Computed values

r2SCAN run on monoclinic Sc6P3TeSe2 (C2/m), at the lattice parameters of Sc6As3TeSe2 finished: lowest zone-centre optic mode frequency (negative when imaginary) = 107.5 1/cm
PBEsol run on monoclinic LiAg2La3O6 (C2/m) finished: shear modulus (VRH average) = 23.76 GPa, polycrystalline Young's modulus (Hill) = 65.81 GPa, isotropic Poisson ratio (VRH) = 0.385, speed of sound (longitudinal, polycrystalline) = 4.814 km s⁻¹, transverse wave speed cT in a polycrystalline solid = 2.082 km s⁻¹
r2SCAN run on trigonal Ga2AsSb (P3m1), ε_[11-20] = -1.2%, uniaxial finished: lowest zone-centre optic mode frequency (negative when imaginary) = 39.88 1/cm
HISS run on tetragonal PdPtAgGa (I4/mmm), (001) in-plane biaxial strain of +2% (remark: without LO-TO splitting) finished: maximum zone-center phonon frequency (no LO-TO splitting) = 219 1/cm
PBEsol run on tetragonal Ag2HgSnTe4 (I-42m) finished: shear modulus (VRH average) = 13.19 GPa, polycrystalline Young's modulus (Hill) = 36.05 GPa, C11 = 55.93 GPa, C12 = 39.47 GPa, C13 = 39.96 GPa, C33 = 54.30 GPa
r2SCAN run on CaMgAgGa (F-43m) finished: DOS within ~0.2 eV of EF = 0.445 states/eV per atom, ⟨vF⟩ = 7.598 10⁵ m/s, Drude ħω_p (rms average over x, y and z) = 5.777 eV, orientationally averaged ρλ figure of merit = 11.85 10⁻¹⁶ Ω m²
PET-MAD-S 1.6 (machine-learned potential) run on tetragonal YZrAs (P4/nmm) finished: B0 = 76 GPa
vdW-DF-cx run on trigonal Sn2Se3Te (P3m1) finished: DOS within ~0.2 eV of EF = 0.264 states/eV per atom
r2SCAN run on rhombohedral Ba3As2O8 (R-3m) finished: lattice parameter a = 5.783 Å, cell parameter along the c axis = 21.29 Å, density ρ = 5.573 g/cc, average nearest-neighbor distance ⟨dNN⟩ = 1.914 Å [measured: a = 5.753, c = 21.18 Å (trigonal), density 5.6 g/cm³ (trigonal)]
PBEsol run on Sr2RuZnO6 (I4/m) finished: ΔEf = -1.93 eV/atom
PBEsol run on trigonal TaMo2S5Se (P3m1) finished: DOS within ~0.2 eV of EF = 0.283 states/eV per atom
PET-OMat-S (machine-learned potential) run on tetragonal Nb2Co (I4/mmm) (remark: without LO-TO splitting) finished: maximum zone-center phonon frequency (no LO-TO splitting) = 224 1/cm
r2SCAN+D4 run on trigonal AgC2N3 (P3_121), ε_[1-100] = +3%, uniaxial finished: calculated Eg (direct) = 3.590 eV
SG4 run on SrAuH3 (R3m) (remark: doubtful: the cell is unstable against strain in DFT) finished: C11 = 81.71 GPa, C12 = 29.69 GPa, C13 = 20.36 GPa, C33 = 41.25 GPa, C44 = -1.16 GPa
PBEsol run on cubic NiZnAs (F-43m) finished: DOS within ~0.2 eV of EF = 0.400 states/eV per atom, ⟨vF⟩ = 7.185 10⁵ m/s, shear modulus (VRH average) = 31.87 GPa, polycrystalline Young's modulus (Hill) = 88.25 GPa, C11 = 163.8 GPa, C12 = 108.9 GPa
PET-OMat-S (machine-learned potential) run on rhombohedral Ga2Al3As4Sb (R3m) finished: lowest zone-centre optic mode frequency (negative when imaginary) = 40.64 1/cm, mean phonon thermal conductivity κph at a temperature of 300 K = 23.12 W m-1 K-1, lattice thermal conductivity perpendicular to the c axis at 300 K = 26.80 W m-1 K-1, c-axis lattice thermal conductivity at 300 K = 15.77 W m-1 K-1, lattice thermal conductivity (κxx + κyy + κzz)/3 at 300 K with one isotope per element = 23.41 W m-1 K-1
SevenNet-0 (machine-learned potential) run on cubic CsRbSe (F-43m) (remark: without LO-TO splitting) finished: maximum zone-center phonon frequency (no LO-TO splitting) = 76 1/cm
PBEsol+DMFT run on tetragonal Hf3Ru2Pd (P4/mmm) finished: highest long-lived on-site d-electron moment in the paramagnetic (PM) phase = 0.035 μ_B, largest instantaneous d-shell moment m_inst = 1.464 μ_B, quasiparticle mass enhancement 1/Z = 1.038
HSE06 run on rhombohedral In2S3 (R-3c) finished: lattice parameter a = 6.587 Å, cell parameter along the c axis = 17.67 Å, density ρ = 4.890 g/cc, average nearest-neighbor distance ⟨dNN⟩ = 2.561 Å, minimum distance from S to its nearest neighbors = 2.561 Å, maximum first-shell S–neighbour separation r_max = 2.706 Å [measured: a = 6.561, c = 17.57 Å (diffraction); In2S3 (β, I41/amd): density 4.63 g/cm³ (300 K)]
PET-OMAD-S (machine-learned potential) run on zinc-blende SiGe (F-43m), ε_[001] = +1.2%, uniaxial (remark: without LO-TO splitting) finished: maximum zone-center phonon frequency (no LO-TO splitting) = 402 1/cm [measured: Si0.5Ge0.5 (diamond-type random alloy, Fd-3m): highest zone-centre phonon 490 cm⁻¹ (film, 300 K, Raman scattering)]
rev-vdW-DF2 run on tetragonal Pt2AuCu (P4/mmm) finished: DOS within ~0.2 eV of EF = 0.962 states/eV per atom, ⟨vF⟩ = 4.066 10⁵ m/s
LDA run on tetragonal AgHg2GaS4 (I-42m) (remark: without LO-TO splitting) finished: maximum zone-center phonon frequency (no LO-TO splitting) = 340 1/cm
AM05 run on orthorhombic MgCr2O5 (Cmcm) finished: DOS within ~0.4 eV of EF = 0.356 states/eV per atom, spin polarisation in the vicinity of the Fermi level = 89.09 %, maximum atom-resolved spin moment = 1.931 μ_B
HSE06 run on rhombohedral In5As4Sb (R3m), ε_[11-20] = -0.75%, uniaxial finished: total energy per atom referenced to zero strain = 0.337 meV/atom, tension-positive uniaxial stress = -0.547 GPa
HSE06+D3 run on O (P42/mnm), at 3 GPa finished: calculated E_gap = 3.19 eV
r2SCAN run on trigonal AlAg2InO4 (P-3m1) finished: density ρ = 6.825 g/cc, average nearest-neighbor distance ⟨dNN⟩ = 2.058 Å, lattice parameter a = 3.071 Å, cell parameter along the c axis = 12.56 Å, average distance from the Al site to its 6 nearest neighbors = 1.991 Å
MEAM (force field) run on A15 Fe (Pm-3n), (001) in-plane biaxial strain of -1.2% finished: V/N = 11.8 Å3/atom [measured: unstrained Fe (Im-3m): volume 11.76 Å³/atom (298 K, diffraction)]
HSE12 run on monoclinic GeTiO4 (Cc), (100) in-plane biaxial strain of -1% (remark: without LO-TO splitting) finished: maximum zone-center phonon frequency (no LO-TO splitting) = 1061 1/cm
HSE06 run on rhombohedral Sc2Fe3Ir (R-3m) finished: DOS within ~0.2 eV of EF = 0.231 states/eV per atom, spin polarisation in the vicinity of the Fermi level = 6.75 %, maximum atom-resolved spin moment = 3.120 μ_B
PBEsol run on trigonal Sn7Ge3PbSi (P3m1) finished: lowest zone-centre optic mode frequency (negative when imaginary) = 23.32 1/cm
HSE12 run on orthorhombic SrGa2S2Se2 (Cccm) finished: calculated Eg (direct) = 3.651 eV, directionally averaged hole effective mass (harmonic mean) = 0.718 m_e, shear modulus (VRH average) = 21.47 GPa, polycrystalline Young's modulus (Hill) = 53.42 GPa, isotropic Poisson ratio (VRH) = 0.244, speed of sound (longitudinal, polycrystalline) = 3.903 km s⁻¹
vdW-DF-cx run on monoclinic Fe2RhAu (C2/m) finished: net magnetic moment μ = 1.69 μB/atom